crystal, symmetry, system, experiment, functional, calculated smallest direct gap [eV]
titania-II, #60, "(100) surface, 9.0 Å thick film", "bulk TiO2 (anatase, I41/amd): smallest direct gap 3.98 eV (experiment quoted from earlier work)", GGA-PBE, 2.344
RbBSe₃, #14, "(010) surface, 6.1 Å thick film", -, HSE06@PBE, 2.912
zinc-blende HgSe, F-43m, "(110) surface, 11.1 Å film", bulk HgSe (F-43m): band gap 0.0 eV (zero-gap material), GGA-PBEsol, 0.260
Ga₂Te₅ (digallium pentatelluride), #87, "(100) surface, 11.8 Å thick film", "Ga2Te5 (I4/m): smallest direct gap 1.36 eV (film, optical absorption corrected for scattering)", HSE06@PBE, 1.783
ordered In₀.₃₇₅Ga₀.₆₂₅Se, #8, "ultrathin sheet, 1L", -, PBE0@PBE, 3.192
ordered Ge₀.₅Si₀.₅O₂, #4, "(100) surface, 13.2 Å thick film", -, PBE+D3(BJ), 1.028
rutile stannic oxide, #136, "(100) surface, 9.5 Å thick film", bulk SnO2 (P42/mnm): band gap 3.47 eV (298 K), HSE06@PBE, 3.175
Hf2TiSnS8, Pm, "sheet, 2 layers", -, HSE03, 1.476
AlCl3, C2/m, "sheet, 1 layer", -, r2SCAN+D3(BJ), 6.313
LuYO₃, #156, "(11-20) surface, 3.6 Å thick film", -, HSE06@PBE, 4.595
Ga2AlAs3, P3m1, "(11-20) surface, 4.0 Å film", -, DFT-LDA, 1.787
alpha-gallium(III) oxide, -, "(0001) surface, 6.7 Å thick film", "bulk Ga2O3 (corundum, R-3c): smallest direct gap 5.32 eV", HSE06@PBE, 4.822